HSE06 run on In₂Ga₃BP₆ in Pmm2 finished: calculated smallest direct gap = 1.162 eV
r2SCAN run on Fr₂LuAgBr₆ in Fm-3m finished: calculated smallest direct gap = 4.033 eV
PBEsol run on NaLiTiF₆ in P312 finished: calculated smallest direct gap = 4.941 eV
r2SCANh run on InGa₃P₂Sb₂ in P-4m2, under biaxial strain of -3% in the (001) plane finished: calculated smallest direct gap = 0.886 eV
HSE03 run on CuBS₂ in I-42d finished: calculated smallest direct gap = 2.561 eV [measured: optical gap = 3.61 eV (at an unstated temperature, by diffuse reflectance, on a powder)]
r2SCAN+D3(BJ) run on 3R-MoS₂ in R3m, uniaxially strained by +1.5% along [11-20] finished: calculated smallest direct gap = 1.740 eV
HSE06 run on K₂PtS₂ in Cmc2₁ finished: calculated smallest direct gap = 2.934 eV
HSE06 run on CsPb₂F₅ in I4/mmm, uniaxially strained by -0.8% along [100] finished: calculated smallest direct gap = 4.820 eV
DD-r2SCANH+SOC run on CuCdAlSe₃ in Cm finished: calculated smallest direct gap = 1.533 eV
HSE06 run on ordered Sc₀.₂₅Al₀.₇₅N in Pm, ε_biax = +3% in the (100) plane, all other strains zero finished: calculated smallest direct gap = 4.405 eV
HSE12 run on PbHg2TeSSe in P21 finished: calculated smallest direct gap = 2.227 eV
mBEEF run on NaCaLuH6 in P-6, at 5 GPa finished: calculated smallest direct gap = 4.286 eV